Simulation summary

r2SCAN gives O3SnZr (P4mm) (+1% [110] uniaxial strain) a mean electron mass of 0.34 electron masses.
LDA (VWN) predicts that Re2S7SeSn2 (P3m1) has a density of states within about 0.4 eV of the Fermi level of 0.552 states/eV per atom, a spin polarisation near the Fermi level of 14.06 % and a largest spin moment on one atom of 0.608 μB.
PET-OMAD-S (machine-learned potential) gives Ti6Sc2N (P-3m1) a bulk modulus of 90 GPa.
HSE06+D3 predicts that β-acetonitrile (C2H3N) (+3% [010] uniaxial strain) has a calculated smallest direct gap of 8.392 eV, an energy relative to the unstrained cell of 0.071 meV/atom and a uniaxial stress, positive in tension of 0.366 GPa.
PBEsol gives AlLuSi2 (P-3m1) an energy of formation of -0.4 eV per atom.
r2SCAN predicts that Mn2CuPdNi2 (P4/mmm) (at 4 GPa) has a volume of 12 Å³ per atom.
N12 gives Co8Fe2NbW (P-4m2) (+2.25% biaxial strain parallel to (100)) a calculated band gap of 0.0 eV.
MACE-MPA-0 (machine-learned potential) gives η-AuSn4 (Ccce) a volume of 26 Å³ per atom. Experimentally, AuSn4 (Aea2) has a volume of 24.84 Å³/atom (diffraction).